Simulation summary

DFT-r2SCAN run on tetragonal LaO₄V (I4₁/amd) finished: K_0 = 116 GPa [experiment: LaO4V (I41/amd): bulk modulus = 93 GPa (nanostructure, high-pressure XRD)]
DFT-PBEsol run on Ge₁₂SiSn₃ (R3m) finished: K_0 = 61 GPa
MACE-MPA-0 (machine-learned potential) run on GeLiLuNi (F4̄3m) finished: K_0 = 105 GPa
DFT-HSE06 run on Hg₂P₂Yb (P3̄m1) finished: K_0 = 59 GPa
PET-OMat-S (machine-learned potential) run on Ba₃Mo₂O₉ (R3̄m) finished: K_0 = 86 GPa
PET-OMat-S (machine-learned potential) run on FeSnAl (I4mm) finished: K_0 = 100 GPa
PET-OMat-S (machine-learned potential) run on C₃HfTa₂V (R3m) finished: K_0 = 231 GPa
SevenNet-l3i5 (machine-learned potential) run on F₂Ge₂O (P4₂/nmc) (remark: doubtful: it relaxed to a cell whose proportions differ from the given one's by over 8%) finished: K_0 = 18 GPa